Calculated properties

| compound | space group | case | functional | remark | result | experiment |
|---|---|---|---|---|---|---|
| WAg | #65 | - | EAM (force field) | - | volume 17.0 Å³/atom | - |
| Mo2S3Se | P3m1 | -0.5% uniaxial strain along [1-100] | HSE06@PBE | - | calculated band gap 1.17 eV | Mo2S3Se (alloy, P63/mmc): optical gap 1.79 eV (1 layer, photoluminescence) |
| GaSn3 | Fm-3m | - | LDA | - | volume 23.9 Å³/atom | - |
| HfZrS3O | #71 | ordered, space group Imm2, 57% unlike pairs | PBE | - | volume 20.5 Å³/atom | - |
| tungsten difluoride dioxide | #26 | biaxially strained by +2% in the (100) plane, cell otherwise fixed | HSE06@PBE | - | calculated smallest direct gap 4.978 eV | - |
| rock-salt potassium bromide | - | - | optB88-vdW | - | volume 35.4 Å³/atom | volume 35.69 Å³/atom (diffraction) |
| In4Ga3P6As | Cm | - | r2SCAN | - | shortest distance from As to its first shell of neighbours 2.456 Å; longest distance from As to its first shell of neighbours 2.633 Å | - |
| Co2S2O9 | Fdd2 | - | PBE+U | - | magnetic moment 0.00 μB/atom | - |
| Hg2Zn2P2BrCl | P3m1 | - | PBEsol | - | lattice constant a 4.012 Å; lattice constant c 14.01 Å; density 6.029 g/cm³; mean distance to the nearest neighbour 2.445 Å | - |
| KScGa8 | #12 | - | PBEsol | - | mean distance from the K site to its 20 nearest neighbours 3.535 Å | - |
| lithium bismuthate | #167 | - | MACE-MPA-0 (machine-learned potential) | - | volume 12.5 Å³/atom | - |
| ZrO2 | P42/nmc | -2% biaxial strain in the (001) plane | GW (G0W0@PBE) | - | calculated smallest direct gap 5.742 eV | ZrO2 (tetragonal, P42/nmc): smallest direct gap 5.87 eV (film, nanostructure, 5 nm layers in Al2O3 nanolaminate, Al2O3 absorption subtracted, optical transmission and reflection) |
| AsSbSTe2 | - | 2D slab, in-plane εxx = εyy = -1.5% | PBEsol | - | mean distance to the nearest neighbour 2.769 Å; height between the outermost atoms 6.983 Å; shortest distance from S to its first shell of neighbours 2.659 Å; longest distance from S to its first shell of neighbours 2.659 Å | - |
| NaSn2 | #139 | - | PW91 | - | lowest optical phonon at the zone centre (negative if imaginary) 98.69 cm⁻¹ | - |
| CeNi2Ga2 | #139 | - | PBEsol | - | density 8.077 g/cm³; mean distance to the nearest neighbour 2.513 Å; lattice constant a 4.133 Å; lattice constant c 9.556 Å; mean distance from the Ga site to its 5 nearest neighbours 2.388 Å | - |
| ordered Ga0.125Al0.875As | #12 | uniaxial strain ε = -1.5% along [100] | PET-OMAD-S (machine-learned potential) | - | volume 18.1 Å³/atom | - |
| InAlO3 | #146 | biaxially strained by +2.25% in the (0001) plane, cell otherwise fixed | LDA | - | electron effective mass 0.26 m_e | - |
| ReSeTe | #164 | - | r2SCAN | - | density of states within about 0.2 eV of the Fermi level 0.746 states/eV per atom | - |
| Au3Zn | #221 | - | PET-OMAD-S (machine-learned potential) | - | volume 16.1 Å³/atom | Au3Zn (Cmce): volume 16.26 Å³/atom (diffraction) |
| orthorhombic sodium tetrafluoroborate | - | sheared by +2.4% between the [010] and [001] axes | LDA | - | electron effective mass 0.61 m_e | - |
| SnMoS4 | #74 | - | PBEsol | - | density of states within about 0.4 eV of the Fermi level 0.494 states/eV per atom | - |
| Al3B5As8 | Cm | - | PBEsol+SOC | - | density of states within about 0.4 eV of the Fermi level 0.102 states/eV per atom | - |
| SnAl2HfO6 | #123 | pressure: 6 GPa | PBE | - | electron effective mass 0.49 m_e | - |
| GaAlNAs | #156 | biaxially strained by -3% in the (0001) plane, cell otherwise fixed | r2SCAN | - | mean distance to the nearest neighbour 2.029 Å; shortest distance from N to its first shell of neighbours 1.864 Å; longest distance from N to its first shell of neighbours 1.864 Å | - |
| KMgMnF6 | #74 | - | PBE+U | - | lattice constant a 7.189 Å; lattice constant b 7.717 Å; lattice constant c 10.07 Å | - |
| Ni4TiGeO8 | #216 | - | PBE | - | largest spin moment on one atom 1.568 μB | - |
| δ′-dititanium nitride | - | -0.5% equibiaxial strain in (100) | PET-OMat-S (machine-learned potential) | - | volume 12.7 Å³/atom | unstrained Ti2N (I41/amd): volume 12.58 Å³/atom (diffraction) |
| zinc telluride | - | - | PET-OMat-S+D3(BJ) (machine-learned potential) | - | volume 28.2 Å³/atom | volume 28.22 Å³/atom (diffraction) |
| cuprite cuprous oxide | - | - | PBEsol | without LO-TO splitting | highest zone-center phonon 654 cm-1 | highest zone-centre phonon 605 cm⁻¹ (cuprite, single crystal, infrared reflectance with Kramers-Kronig transformation) |
| ordered PbSe0.5Te0.5 | #166 | - | PBEsol | - | volume 30.8 Å³/atom | - |
| Ga2AlSb3 | #119 | - | GW (G0W0@PBEsol) | - | calculated smallest direct gap 0.985 eV | - |
| Li2GeTeO6 | #146 | -1% equibiaxial strain in (0001) | PBE | - | strain normal to the (0001) plane 0.598 % | - |